Simulation summary

## rhombohedral BaTiO3 (R3m), +3% biaxial strain in the (10-10) plane
PBEsol results
volume: 13.3 Å³ per atom
experimental value: unstrained BaTiO3 (R3m): volume = 12.85 Å³/atom (diffraction)